DFT results

orthorhombic GaAlPSb (No. 17); MACE-MPA-0 (machine-learned potential); incompressibility: 66 GPa
monoclinic InAl3Ga2N6 (No. 8); PET-MAD-S 1.6 (machine-learned potential); incompressibility: 190 GPa
gallium antimonide-I; r²SCAN; incompressibility: 55 GPa [experiment: bulk modulus 57 GPa]
trigonal InGaAlAs3 (No. 156); MACE-MPA-0 (machine-learned potential); incompressibility: 61 GPa
YGaSc2Al2N6 (C2); MACE-MPA-0 (machine-learned potential); incompressibility: 193 GPa
cubic SnSi7C8 (No. 216); DFT-LDA; incompressibility: 216 GPa
In3GaAs2Sb2 (Fmm2); r²SCAN; incompressibility: 52 GPa
cubic K2TaBiO6 (No. 225); SevenNet-l3i5 (machine-learned potential); incompressibility: 126 GPa